DFT results

PBEsol gives Pb3CdSeTe3 in Pmmm (-3.6% uniaxial deformation along [010], cell otherwise fixed) (remark: without LO-TO splitting) a highest zone-center phonon of 125 cm⁻¹.
In the lab, unstrained CdSe (P63mc) shows a = 6.05 Å. In the lab, unstrained CdSe (wurtzite, P63mc) shows a density of 5.6738 g/cm³ (298 K, X-ray density). PBEsol predicts that wurtzite CdSe in P63mc (+1% uniaxial strain along [0001]) has a lattice constant a of 4.295 Å, a lattice constant c of 7.100 Å, a density of 5.605 g/cm³, a mean distance to the nearest neighbour of 2.638 Å, a shortest distance from Se to its first shell of neighbours of 2.638 Å and a longest distance from Se to its first shell of neighbours of 2.648 Å.
PBE predicts that Be5Pd in F-43m has a density of states within about 0.2 eV of the Fermi level of 0.151 states/eV per atom.
MACE-MPA-0 (machine-learned potential) gives CoPtSi2 in Pmc21 (biaxially strained by +2.25% in the (001) plane) an energy relative to the unstrained cell of 13.04 meV/atom and a mean in-plane stress, positive in tension of 6.698 GPa.
HSE06@PBE gives mercuric oxide in P3221 (under uniaxial strain of +0.75% in the [1-100] direction) a computed smallest direct gap of 2.377 eV.
PBE+U predicts that Ba2ZrTiO6 in P4/mmm (at 4 GPa) has a volume of 14 Å³ per atom.
PBEsol predicts that ordered Mg0.5Cd0.25Zn0.25O in P3m1 (P3m1 ordering, 20% unlike pairs) has a lattice constant a of 3.322 Å, a lattice constant c of 10.80 Å, a density of 4.673 g/cm³ and a mean distance to the nearest neighbour of 1.992 Å.
Experiment gives LiOH (P4/nmm) a volume of 9.08 Å³/atom (diffraction). r2SCAN+D4 predicts that lithium hydroxide in P4/nmm has a volume of 8 Å³ per atom.
PET-OMat-S+D3(BJ) (machine-learned potential) gives HfTi3O8 in P-4m2 a volume of 10 Å³ per atom.
HSE06@PBE predicts that In2GeSiO7 in Cm (biaxially strained by +1.2% in the (001) plane) has a computed smallest direct gap of 4.147 eV.
PBEsol gives KNaMnF4 in I4mm a volume of 15 Å³ per atom.
MACE-MPA-0 (machine-learned potential) predicts that Al3B5Sb8 in P3m1 (remark: doubtful: it includes the strain energy of another functional's geometry) has a formation energy of 0.4 eV per atom.
rev-vdW-DF2 gives hcp indium a lowest optical phonon at the zone centre (negative if imaginary) of 47.52 cm⁻¹.
PBE gives ordered Zn0.5Hg0.5S0.5Te0.25Se0.25 in Pm (-1.5% biaxial (001) strain at constant perpendicular cell length) an energy relative to the unstrained cell of 4.672 meV/atom and a mean in-plane stress, positive in tension of -1.834 GPa.
AM05 gives ordered In0.625Ga0.375S in C2 a hole mass (harmonic mean over directions) of 0.377 m_e.
LDA gives a 2D slab of GeTaVS6 (uniaxial strain of +6% in the sheet plane, transverse to the shortest primitive vector, no Poisson relaxation) an energy relative to the unstrained cell of 26.09 meV/atom and a uniaxial stress, positive in tension of 3.973 N/m.
PBEsol predicts that CdZn3S4 in P3m1 has an elastic constant C33 of 140.5 GPa, an elastic constant C44 of 23.28 GPa, a Poisson's ratio (Hill average) of 0.329, a longitudinal speed of sound in a polycrystal of 4.990 km/s, a transverse speed of sound in a polycrystal of 2.520 km/s and an elastic Debye temperature of 307.3 K.
PBEsol gives AlHf2VO8 in I-4 (biaxially strained by +1.2% in the (001) plane) a computed smallest direct gap of 1.718 eV.
PBE predicts that YScF6 in P-3m1 has a volume of 14 Å³ per atom.
MACE-MPA-0 (machine-learned potential) predicts that AgAu5Sn2 in Pm (remark: doubtful: it relaxed to a cell whose proportions differ from the given one's by over 8%) has a lowest optical phonon at the zone centre (negative if imaginary) of 16.09 cm⁻¹.
r2SCAN predicts that Sc2AlN3 in Immm (biaxially strained by -1.5% in the (001) plane) has an electron effective mass of 0.34 electron masses.
MEAM (force field) predicts that bcc iron in Im-3m (+4.5% biaxial (111) strain at constant perpendicular cell length) has an energy relative to the unstrained cell of 54.74 meV/atom and a mean in-plane stress, positive in tension of 14.73 GPa.
PET-OMAD-S (machine-learned potential) gives Ag3Hg3Sn2 in Pmm2 a volume of 21 Å³ per atom.
PBEsol predicts that Fe2Co3Ag3 in P4mm (cell parameters taken from Fe2Co3Cu3) has a density of states within about 0.2 eV of the Fermi level of 0.691 states/eV per atom, a spin polarisation near the Fermi level of -48.85 % and a largest spin moment on one atom of 2.637 μB.
WC gives matlockite-type SrFBr a computed smallest direct gap of 4.795 eV.
LDA predicts that ordered MoS0.5Se0.5Te in Cm (remark: doubtful: it includes the strain energy of another functional's geometry) has a formation energy of -0.5 eV per atom.
PBE predicts that ScBa2Ni3O7 in Pmmm (under an applied pressure of 8 GPa) has a volume of 12 Å³ per atom.
PET-OMat-S (machine-learned potential) predicts that ordered NiP0.5As0.5 in Amm2 (under uniaxial strain of +3% in the [010] direction) has a volume of 14 Å³ per atom.
PBEsol predicts that Li2CaSiO4 in I-42m (at 5 GPa) has an electron effective mass of 0.51 electron masses.
PET-OMat-S (machine-learned potential) gives ordered Fe3Sn0.5Si1.5Pb in P3m1 a bulk modulus of 109 GPa.
LDA gives Mg6SnZnSe8 in C2/m (remark: doubtful: the gap is so narrow that the bands may be crossed or inverted) a computed band gap of 0.1 eV.
PET-MAD-S 1.6 (machine-learned potential) predicts that SrCdF4 in P4/nmm has a shear modulus (Hill average) of 25.71 GPa, a Young's modulus (Hill average) of 70.43 GPa, an elastic constant C11 of 125.5 GPa, an elastic constant C12 of 81.70 GPa, an elastic constant C13 of 60.82 GPa and an elastic constant C33 of 152.3 GPa.